First-principles data

| formula | symmetry | case | functional | cell volume per atom [Å³/atom] | lab value |
|---|---|---|---|---|---|
| ordered Zn$_{0.5}$Cd$_{0.5}$O | P4/mmm | +3.6% uniaxial strain parallel to [001] | GGA-PBEsol | 11.6 | - |
| NbVInC | P-3m1 | - | r²SCAN | 14.6 | - |
| Rh$_6$CuNiAl$_4$ | I4/mmm | -1.5% isotropic strain within the (100) plane | GGA-PBEsol | 12.6 | - |
| α-SrSiO$_3$ | C2/c | -0.8% isotropic strain within the (100) plane | r²SCAN | 14.8 | unstrained SrSiO3 (C2/c): volume 14.87 Å³/atom (293 K, diffraction) |